WC run on wurtzite CdTe (P63mc) finished: elastic stiffness c33 = 72.11 GPa, elastic stiffness c44 = 11.65 GPa, Poisson's ratio (Hill) = 0.351, aggregate compressional wave velocity VP = 3.211 km/s, transverse acoustic velocity vT in polycrystalline form = 1.538 km/s, Debye temperature (elastic) = 159.1 K; vs expt.: CdTe (F-43m): Poisson's ratio = 0.4, Debye temperature = 158 K (from elastic constants, from measured elastic constants); CdTe (zincblende, F-43m): longitudinal speed of sound = 3.4 km/s (300 K), transverse speed of sound = 1.7 km/s (300 K)
MS1 run on Zn2PbSe4 (I-42m) finished: formation enthalpy = -0.41 eV atom⁻¹